[HSE06@PBE] In₂MgGeO₆ (space group R3), same cell size and shape as CdIn₂GeO₆: calculated electronic band gap = 3.05 eV
[PBE+U] Fe₂Ba₄O₇ (space group P2₁/c): calculated Eg sampled on the k-grid (possibly larger than the full-zone gap, set to 0 when less than 0.1 eV) = 2.26 eV
[PBE+D3] zinc-blende InSb (space group F-43m), -0.5% uniaxial strain along [111]: volume = 35.9 Å³ per atom [lab value: unstrained InSb (F-43m): volume = 33.98 Å³/atom (diffraction)]
[GGA-PBEsol] Mn₃Si (space group Pm-3m), same cell size and shape as Ni₃Si: magnetic moment per atom = 1.13 μB per atom
[PET-MAD-S 1.6 (machine-learned potential)] PbGeSi₄N₈ (space group R3m): E_form = -0.38 eV/atom
[LDA (VWN)] SnSc2Te4 (space group R-3m) (remark: doubtful: the gap is so narrow that the bands may be inverted): effective mass of electrons = 0.95 m_0
[GGA-PBEsol] ZnPbBaO₃ (space group Imm2), under 2.5 GPa pressure: a-axis lattice constant = 3.494 Å, lattice parameter b = 4.187 Å, c-axis lattice parameter = 13.16 Å, density = 7.900 g/cm3, mean distance to the closest neighbouring atom = 2.157 Å, mean distance between the zinc site and the 4 closest atoms = 2.010 Å
[GGA-PBE] ScAlPAs (space group Pmm2): volume = 24.8 Å³ per atom
[DFT-LDA] MoC (space group F-43m): volume = 12.3 Å³ per atom
[r²SCAN] HfCaSc₂O₆ (space group R-3), under 3 GPa pressure: a-axis lattice constant = 5.518 Å, c-axis lattice parameter = 14.81 Å, density = 5.159 g/cm3, mean distance to the closest neighbouring atom = 2.059 Å
[MS2] MoPt2-type Ni₂V, -1% uniaxial deformation along [010]: density of electronic states g(E) within roughly 0.2 eV on either side of the Fermi level = 0.823 states/eV per atom, ⟨vF⟩ = 3.547 10⁵ m/s
[r2SCAN+rVV10] IrPt7Si8 (space group Pm) (remark: doubtful: it includes the strain energy of another functional's geometry): E_form = -0.72 eV/atom